optB88-vdW run on Ge2S2TeSe (space group P3m1) finished: ΔEf = -0.17 eV per atom
PET-MAD-S 1.6 (machine-learned potential) run on AlSb (space group F-43m) finished: atomic volume = 29.6 Å³ per atom [experimental value: volume = 28.86 Å³/atom (diffraction)]
DFT (PBEsol) run on Ge2SiN4 (space group Pm), +3.6% shear strain between [001] and [010] finished: calculated bandgap = 2.81 eV
DFT-LDA run on rock-salt lead monoselenide finished: bulk modulus B = 59 GPa [experimental value: bulk modulus = 47.7 GPa (cubic, from elastic constants)]
DFT (PBEsol) run on Mn3FeNi12 (space group P4/mmm), +1.5% biaxial strain in the (001) plane finished: calculated bandgap = 0.00 eV
MS2 run on Si2CGe (space group P-4m2) (remark: doubtful: it includes the strain energy of another functional's geometry) finished: ΔEf = 0.36 eV per atom
DFT-LDA run on Sc2MnFeSi2 (space group P-4m2) finished: N(E) within ~0.2 eV of EF = 0.989 states/eV per atom, spin polarization near the Fermi level = -32.79 %, maximum atom-resolved spin moment = 1.778 μB
rSCAN run on SnO, sheet (remark: doubtful: it relaxed to a cell whose proportions differ from the given one's by over 8%) finished: calculated bandgap = 2.92 eV
SevenNet-l3i5 (machine-learned potential) run on MgCd2ZnO4 (space group P3m1) (remark: without LO-TO splitting) finished: highest Γ-point phonon frequency = 563 cm-1
revPBE run on IrNi3GeSi3 (space group Pm), +0.75% biaxial strain in the (001) plane finished: N(E) within ~0.2 eV of EF = 0.284 states/eV per atom
LDA+SOC run on SnGeSe2 (space group Pmn21), +3.6% biaxial strain in the (010) plane finished: calculated minimum direct band gap = 0.815 eV
r2SCAN meta-GGA run on InAl5N5Sb (space group P3m1), -1% biaxial strain in the (0001) plane finished: calculated bandgap = 0.00 eV
SevenNet-0 (machine-learned potential) run on LuBiAl2O6 (space group R3), +1.2% biaxial strain in the (0001) plane finished: atomic volume = 11.0 Å³ per atom
DFT (PBE) run on Ga6N5P (space group P3m1) (remark: doubtful: it includes the strain energy of another functional's geometry) finished: ΔEf = -0.30 eV per atom
DFT-LDA run on In3GaTe4 (space group I422), +2.25% biaxial strain in the (001) plane, other dimensions held finished: avg. NN distance rNN = 2.977 angstrom, minimum first-shell coordination distance d_min of Te = 2.812 angstrom, first-shell Te bond distance (max.) = 2.812 angstrom
r²SCAN+rVV10 run on HfPtS4 (space group P2/m), +3% biaxial strain in the (100) plane finished: calculated minimum direct band gap = 1.136 eV
DFT (PBEsol) run on lanthanum hexaboride (LaB6) (space group Pm-3m) finished: N(E) within ~0.2 eV of EF = 0.125 states/eV per atom
r2SCAN meta-GGA run on Cs4BiNbI12 (space group R-3m) (remark: doubtful) finished: conduction-band effective mass = 1.97 m_0
MACE-MPA-0 (machine-learned potential) run on Cu3PAs (space group P-6m2), at 2 GPa finished: atomic volume = 17.3 Å³ per atom
DFT (PBE) run on Ag3PSe3 (space group R3c) finished: atomic volume = 24.6 Å³ per atom
DFT (PBE) run on stannite Ag2ZnGeS4 finished: conduction-band effective mass = 0.12 m_0
r²SCAN+rVV10+SOC run on SnHgSeTe (space group R3m) (remark: doubtful: it includes the strain energy of another functional's geometry) finished: ΔEf = -0.21 eV per atom
HSE06 hybrid DFT run on KBaTiNbO6 (space group F-43m) finished: calculated minimum direct band gap = 2.931 eV
DFT (PBEsol) run on CaHfB4C4 (space group P4/m) finished: calculated bandgap = 0.00 eV
PET-OMat-S (machine-learned potential) run on Zr2PtAg (space group P4/mmm) finished: bulk modulus B = 127 GPa
r2SCAN meta-GGA run on PbSi5Ge6 (space group C2) finished: atomic volume = 22.7 Å³ per atom
PET-MAD-S 1.6 (machine-learned potential) run on Ga2Al4NAs5 (space group P3m1) finished: ΔEf = -0.44 eV per atom
revPBE+D3(BJ) run on In2AlN3 (space group Cmc21), -2.4% biaxial strain in the (100) plane, other dimensions held finished: harmonic mean of the directional hole effective masses = 0.438 m_0, ΔE vs. the undeformed cell = 17.31 meV per atom, avg. in-plane stress (+ = tension) = -8.786 GPa
DFT (PBE) run on HfZr3O8 (space group Pmm2), +2% biaxial strain in the (001) plane finished: conduction-band effective mass = 0.80 m_0
r2SCAN meta-GGA run on IrZrP2 (space group P4/nmm) finished: minimum optical phonon frequency ω_min at the Γ point (imaginary modes negative) = 62.92 cm-1
vdW-DF-cx run on InAlNSb (space group Cm) finished: calculated bandgap = 0.00 eV
rigid-ion Morse (force field) run on SnGeO4 (space group Cmmm), +2.25% shear strain between [010] and [001] finished: minimum optical phonon frequency ω_min at the Γ point (imaginary modes negative) = 163.0 cm-1